Calculated properties

crystal & symmetry & system & functional & remark & calculated band gap E$_{g}$ [eV] & experiment \\
\hline
CoPd2NiGe4 & Pm & -1.5% biaxial strain in the (001) plane & GGA-PBE & - & 0.00 & - \\
Cs$_{2}$Pd$_{2}$PtS$_{4}$ & Fmmm, orthorhombic & - & SCAN & - & 1.54 & - \\
NbW3Se8 & Pmm2 & +3.6% uniaxial strain along [100] & PBE+D3(BJ) & - & 0.00 & - \\
PbGeBiAs & R3m, rhombohedral & -1.5% (10$\bar{1}$0) biaxial strain & DFT-LDA & - & 0.00 & - \\
GeBi$_{4}$Te$_{7}$ & P$\bar{3}$m1, trigonal & - & HSE06@PBE & - & 0.66 & band gap 0.17 eV (layered, alternating Bi2Te3 quintuple and GeBi2Te4 septuple layers, PbBi4Te7 type, single crystal, 23 K, ARPES) \\
AgCrSSe & R3m, rhombohedral & +1% uniaxial deformation along [0001] & GGA-PBEsol & - & 0.45 & - \\
W5GeSi9 & Imm2 & -1.2% uniaxial strain along [010] & GGA-PBEsol & - & 0.00 & - \\
Sr$_{3}$HfTiO$_{7}$ & I4mm, tetragonal & +2.4% [100] uniaxial strain, lateral dimensions fixed & GGA-PBEsol & - & 1.78 & - \\
InBN$_{2}$ & P$\bar{4}$m2, tetragonal & +1% uniaxial deformation along [110] & HSE06@PBE & - & 1.76 & - \\
NaInF$_{4}$ & R$\bar{3}$m, rhombohedral & - & GW (G0W0 from PBE) & - & 7.83 & - \\
ordered ZrCoSb$_{0.75}$As$_{0.25}$ & P$\bar{4}$3m, cubic & - & GGA-PBE & - & 1.04 & - \\
Zr$_{3}$MoSi$_{4}$ & Pm, monoclinic & - & GGA-PBEsol & - & 0.00 & - \\
CdTe & P6222 & - & HSE06@PBE & - & 0.84 & CdTe (phase not stated): band gap 1.5 eV (rounded value) \\
ordered Ga$_{0.75}$Al$_{0.25}$N & P3m1, trigonal & +3.6% shear, axes [0001] and [1$\bar{1}$00] & TPSS & - & 2.09 & Ga0.75Al0.25N (alloy, P63mc): band gap 3.95 eV (film, 106 nm, 300 K, spectroscopic ellipsometry) \\
ordered GaTe$_{0.25}$Se$_{0.25}$S$_{0.5}$ & P3m1, trigonal & - & GW (G0W0 from PBE) & - & 1.25 & - \\
InAgTe$_{2}$ & P$\bar{4}$2$_{1}$m, tetragonal & - & revTPSS & - & 0.00 & InAgTe2 (I-42d): band gap 0.96 eV \\
ordered K$_{1.5}$Na$_{0.5}$TeO$_{4}$ & P$\bar{3}$m1, trigonal & - & HSE06@PBE & - & 4.50 & - \\
GeSi3O8 & Immm & +3% shear strain between [010] and [001] & r²SCAN & - & 4.19 & - \\
ZnIn$_{2}$S$_{4}$ & I$\bar{4}$, tetragonal & - & HSE06@PBE & - & 2.57 & ZnIn2S4 (phase not stated): band gap 2.6 eV (single crystal, photoelectric measurements) \\
Na2Pb6BiSbO12 & R-3 & - & GGA-PBE & - & 1.12 & - \\
Ca$_{2}$ZrSnO$_{6}$ & P4/mmm, tetragonal & at 10 gigapascals & GGA-PBE & - & 3.29 & - \\
HfMoS$_{4}$ & - & free-standing 2D crystal & HSE & - & 0.00 & - \\
wurtzite InP & - & - & HSE06+D3(BJ) & - & 1.32 & InP (P63mc): band gap 1.42 eV (nanostructure, 300 K, photoluminescence) \\
Cs$_{4}$ZnCl$_{6}$ & Im$\bar{3}$m, cubic & at 1.5 gigapascals & PBE0@PBE & - & 6.18 & - \\
Nb$_{6}$CN$_{2}$ & P$\bar{3}$m1, trigonal & -2% (0001) biaxial strain & GGA-PBE & - & 0.00 & - \\
berlinite AlPO4 & P3121 & +2% biaxial strain in the (0001) plane, other dimensions held & HSE06@PBE & - & 7.26 & unstrained AlPO4 (phase not stated): optical gap 8.1 eV \\
CO$_{2}$ & P6$_{2}$22, hexagonal & - & GGA-PBEsol & - & 6.24 & - \\
ordered SrHf$_{0.5}$Zr$_{0.5}$O$_{3}$ & Pmm2, orthorhombic & at 9 gigapascals & r²SCAN & doubtful & 4.13 & - \\
LaInSc2O6 & R3 & on the lattice of LaYSc2O6 & HSE & - & 4.57 & - \\
CdSnO2 & P4mm & - & HSE06@PBE & doubtful: the step to a band edge, which was taken from another method's bands, may not hold here & 1.19 & - \\
NbMoS$_{4}$ & P$\bar{6}$m2, hexagonal & +1% uniaxial deformation along [1$\bar{1}$00] & GFN1-xTB (tight binding) & - & 0.00 & - \\
ordered GeS$_{0.5}$Te$_{0.5}$ & Cm, monoclinic & ε$_{biax}$ = -2.25% in the (100) plane, all other strains zero & PBE0@PBE & doubtful: the step to a band edge, which was taken from another method's bands, may not hold here & 0.98 & - \\